V3ZnO8 (space group Iba2, #45)
functional: r2SCAN+U
compression modulus: 121 GPa

Sn2Sb2Te5 (space group P-3m1, #164)
functional: AMSET without the carriers' screening of phonons (r2SCAN's bands fitted to HSE06's, with spin-orbit coupling)
μ_e (n = 10¹⁹ cm⁻³, 600 K, AMSET): 47 cm²/Vs

Ra8In8O19 (space group Cm)
functional: r²SCAN
shear modulus μ: 40 GPa
Young's modulus (Y): 103 GPa

Ag2SrLi2Sb2 (space group R-3m, #166)
functional: r²SCAN
highest Γ-point phonon frequency without LO–TO splitting: 340 cm⁻¹
frequency of the lowest-lying optical mode: 47 cm⁻¹
in-phase vibration frequency of Sr and its periodic replicas: 94.5 cm⁻¹

Nd2O4 (space group C2/m, #12)
functional: PBEsol, with the gap widened to HSE06's
remark: 4f levels left out
ion-clamped dielectric constant (E_g increased to the HSE06 value): 3.8
static dielectric constant with the band gap corrected to the HSE06 value: 14.6

beta-indium(II) selenide
functional: a model fitted to full electron-phonon transport (PBEsol, on bands fitted to HSE06's, with spin-orbit coupling)
highest direction-averaged hole power factor (PF), modeled by a fit to full matrix elements: 8.3 μW/(cm K²)

VHfB4 (space group P6/mmm, #191)
functional: derived from Eliashberg theory (on r2SCAN's linear response, with PBEsol's spin-orbit correction)
thermodynamic critical field H_c at 0 K: 2 mT

Zn3Al2Te6 (space group C2), gap: G0W0, wavelength: 532, height: 106
functional: MPB, on r2SCAN with the gap of G0W0 from r2SCAN
smallest distance between the centers of two waveguides for 532 nm light: 489 nm

rock-salt yttrium monosulphide
functional: r²SCAN
relative spread of the superconducting gap over the Fermi surface (r2SCAN, with any SOC correction): 62 %
clean-limit λ_L (r2SCAN, SOC-corrected where applicable): 37 nm
ξ_clean (r²SCAN, incl. spin-orbit coupling correction, if any): 165 nm
λ × mean-squared phonon energy from r2SCAN (SOC correction included, if any): 235 meV²
logarithmic moment ω_log of the Eliashberg spectral function at the r2SCAN level, after any spin-orbit correction: 14.6 meV

Ni2Gd7Te2 (space group Imm2, #44)
functional: r²SCAN
thermal-conductivity-weighted median phonon mean free path at 300 K from r2SCAN BTE calculations: 21.0 nm
four-phonon scattering fraction for heat-carrying modes at 300 K from the Boltzmann transport equation with r2SCAN: 4.9 %

SnInTe3 (space group R-3, #148), temperature: 900, bands: hse06, carriers: electrons, doping: 19
functional: perturbation theory (r2SCAN)
clamped-ion permittivity ε_∞ used for AMSET transport calculations: 12.8

SnCaSr (space group Pnma, #62)
functional: the Wannier-Mott model (on r2SCAN's masses and permittivity)
remark: by the Wannier-Mott model
theoretical excitonic binding energy entering the optical bandgap: 0.01 eV

hafnium lead carbide MAX phase
functional: r²SCAN
ρ(300 K): 16.6 micro-ohm cm

ScBiCa2O6 (space group P2_1/c, #14)
functional: HSE06
magnetic moment per atom: 0.00 μB/atom

PtSrSi (space group P2_13, #198)
functional: r2SCAN+rVV10
crystal density: 7.56 g/cm³
formation energy ΔE_cp relative to the most competing phases: -151 meV atom⁻¹
E_coh: 5.37 eV per atom
total density of states (TDOS) at E_F: 0.17 per eV per atom

Ba2InTaO6 (space group Fm-3m)
functional: r²SCAN
κ_L along the highest-κ direction at 300 K (r2SCAN, BTE): 6.65 W m⁻¹ K⁻¹

RhAgK2Br6 (space group P-3m1, #164)
functional: r2SCAN+rVV10 with independent particles and HSE06's gap, at 589 nm
birefringence Δn at 589 nm for a photon energy below the direct gap: 0.030
index of refraction at λ = 589 nm (if hν is below the direct bandgap): 2.11

Zn3Sc2 (space group I4/mmm, #139), start: r²SCAN
functional: G0W0 from r2SCAN
τ_e at 2 eV (G₀W₀): 2.83 fs
electron IMFP at 2 eV (G0W0): 0.8 nm
τ_h at 2 eV (G₀W₀): 5.1 fs
inelastic scattering length of holes at 2 eV in the G0W0 approximation: 2.8 nm
electron IMFP at 5 eV (G0W0): 0.4 nm

sodium cuprate(III) (space group C2/m, #12)
functional: r2SCAN+U
compression modulus: 73 GPa

Sn7Ti3O20 (space group Amm2, #38)
functional: HSE06
theoretical band gap: 3.28 eV

Ti5CN4 (space group R-3m, #166)
functional: a learned potential, quasi-harmonic to first order, on a structure that the potential relaxed and DFT didn't
average linear thermal expansion coefficient at 300 K (machine-learning potential): 6.6 ppm/K
mean α_L (ML potential, 300–1000 K): 8.2 ppm/K
Grüneisen γ (300 K, ML potential): 1.82
(∂P/∂T)_V at 300 K from a machine-learned interatomic potential: 5.65 MPa/K
axial thermal expansivity along a at T = 300 K using a machine-learned force field: 6.6 ppm/K
α_b (300 K, MLIP): 6.6 ppm/K
experiment: TiC0.2N0.8 (alloy, Fm-3m): linear thermal expansion coefficient = 9.28 10⁻⁶/K (298 to 1273 K, high-temperature powder XRD)

Al2Cu2TeSe3 (space group C2, #5)
functional: AMSET without the carriers' screening of phonons (r2SCAN's bands fitted to HSE06's, with spin-orbit coupling)
POP share of the total electron scattering rate at 900 K (pure crystal): 95 %
AMSET peak σS² along the most favourable axis divided by σS² along the least favourable axis at equal n-type doping and 900 K: 1.1
peak n-type thermoelectric power factor S²σ at 900 K along the most favorable axis, from AMSET: 8.7 μW/(cm K²)
σ (AMSET, n_e = 10¹⁹ cm⁻³, T = 900 K): 133 S/cm
μ_e (n = 10¹⁹ cm⁻³, 900 K, AMSET): 83 cm²/Vs

ordered MgTe0.75Se0.25 (space group P-4m2, #115)
functional: Boltzmann equation in the hybrid HSE06
κ_C/(κ_P + κ_C) at 300 K (phonon BTE, HSE06): 0.58 %
κ_L anisotropy (max/min) at 300 K from the HSE06 phonon BTE: 1.20
lattice contribution to the thermal conductivity at 300 K, minimized over direction (Boltzmann equation, HSE06 hybrid functional): 9.97 W m⁻¹ K⁻¹
average phonon linewidth-to-frequency ratio at 300 K from the Boltzmann transport equation with HSE06: 0.78 %
orientation-averaged phonon thermal conductivity at 300 K calculated with the HSE06 hybrid functional: 11.3 W m⁻¹ K⁻¹

BiLa3Te2 (space group Cmmm, #65)
functional: r²SCAN
compression modulus: 56 GPa